1. CdSr₂Si [Amm2, no. 38], on the lattice of Sr2InSi: PBEsol mean density of states in a window of roughly ±0.2 eV centred on EF 0.720 states/eV per atom, average Fermi velocity 2.207 10⁵ m/s, direction-averaged ωp 1.915 eV, direction-averaged ρλ 34.00 10⁻¹⁶ Ω m²
2. A15 V3Ge [Pm-3n]: r2SCAN+rVV10 mean density of states in a window of roughly ±0.2 eV centred on EF 1.407 states/eV per atom
3. molybdenum diarsenide [C2/m, no. 12], at 20 GPa: optPBE-vdW mean density of states in a window of roughly ±0.2 eV centred on EF 0.308 states/eV per atom
4. PbCu₅ [R32, no. 155]: r2SCAN mean density of states in a window of roughly ±0.2 eV centred on EF 0.272 states/eV per atom
5. Ti₂S [P6₃/mmc, no. 194], on the lattice of Ti2Se: SCAN mean density of states in a window of roughly ±0.2 eV centred on EF 0.772 states/eV per atom
6. W₂VN₃ [Cm, no. 8]: r2SCAN+D3(BJ) mean density of states in a window of roughly ±0.2 eV centred on EF 0.510 states/eV per atom
7. CrV₂Nb₃ [Cmmm, no. 65], +1.2% biaxial strain in the (001) plane: vdW-DF3-opt2 mean density of states in a window of roughly ±0.2 eV centred on EF 1.464 states/eV per atom
8. PtTi₄ [R3̄m, no. 166]: PBEsol mean density of states in a window of roughly ±0.2 eV centred on EF 1.363 states/eV per atom, shear modulus (VRH average) 63.15 GPa, Hill-averaged Young's modulus 166.3 GPa, second-order elastic constant C11 229.1 GPa, second-order elastic constant C12 121.3 GPa, second-order elastic constant C13 97.92 GPa
9. VTi₃CN [Imm2, no. 44]: r2SCAN mean density of states in a window of roughly ±0.2 eV centred on EF 0.505 states/eV per atom
10. ZnSr₂Si₃ [Cm, no. 8]: HSE03 mean density of states in a window of roughly ±0.2 eV centred on EF 0.189 states/eV per atom
11. Ag₃CdPt₆ [Pm, no. 6], +1.5% biaxial strain in the (010) plane: HSE06 mean density of states in a window of roughly ±0.2 eV centred on EF 0.420 states/eV per atom, half-trace of the in-plane stress tensor (compression negative) 4.667 GPa
12. ordered Hf₀.₅Zr₀.₅B₂ [P6/mmm, no. 191]: PBEsol mean density of states in a window of roughly ±0.2 eV centred on EF 0.096 states/eV per atom, shear modulus (VRH average) 251.2 GPa, Hill-averaged Young's modulus 569.0 GPa, second-order elastic constant C11 609.5 GPa, second-order elastic constant C12 60.08 GPa, second-order elastic constant C13 130.0 GPa; vs measured: Hf0.5Zr0.5B2 (alloy, P6/mmm): Young's modulus = 528.2 GPa (98% dense, micro-indentation)
13. Cu₂Ni₃Ba [P6/mmm, no. 191]: TM mean density of states in a window of roughly ±0.2 eV centred on EF 0.843 states/eV per atom
14. SnCd [Pm3̄m, no. 221]: PBEsol mean density of states in a window of roughly ±0.2 eV centred on EF 0.466 states/eV per atom, average Fermi velocity 12.54 10⁵ m/s, second-order elastic constant C11 47.03 GPa, second-order elastic constant C12 59.15 GPa, second-order elastic constant C44 7.23 GPa
15. L12 titanium trialuminide, +3% shear strain between [110] and [001]: HSE06 mean density of states in a window of roughly ±0.2 eV centred on EF 0.495 states/eV per atom, average Fermi velocity 5.746 10⁵ m/s, E(ε) − E(0) 3.297 meV per atom, shearing stress 2.424 GPa
16. Ti2GaB6 [R-3m]: r2SCAN+SOC mean density of states in a window of roughly ±0.2 eV centred on EF 0.189 states/eV per atom